{"compound": "monoclinic ZrO₂", "space_group": "P2₁/c", "system": "ε_biax = +1.5% in the (001) plane", "method": "DFT (LDA)", "computed minimum direct band gap [eV]": 3.480, "experimental value": "unstrained ZrO2 (monoclinic, P21/c): smallest direct gap 5.3 eV (electron energy loss spectroscopy)"}
{"compound": "GeSiO₄", "space_group": "I4₁md", "system": "+1% axial strain along [110] at fixed cross-section", "method": "revPBE+D3(BJ)", "computed minimum direct band gap [eV]": 2.834}
{"compound": "InAlCdTe₄", "space_group": "I4̄", "system": "P = 2 GPa", "method": "HSE06@PBE", "computed minimum direct band gap [eV]": 1.732}
{"compound": "GaSc₂N₃", "space_group": "Immm", "system": "in the Sc₂InN₃ lattice", "method": "rVV10", "computed minimum direct band gap [eV]": 1.420}
{"compound": "Al₄Se₃S", "space_group": "P3m1", "method": "LDA (VWN)", "computed minimum direct band gap [eV]": 1.998}
{"compound": "HfMgO₃", "space_group": "I4/mcm", "method": "rVV10", "computed minimum direct band gap [eV]": 1.907}
{"compound": "beta-NaFeO2-type InLiSe₂", "method": "PBE0@PBE", "computed minimum direct band gap [eV]": 3.118, "experimental value": "band gap 2.86 eV (orthorhombic, direct)"}
{"compound": "CsMgF3", "space_group": "Pm-3m", "method": "HSE06@PBE", "computed minimum direct band gap [eV]": 9.146}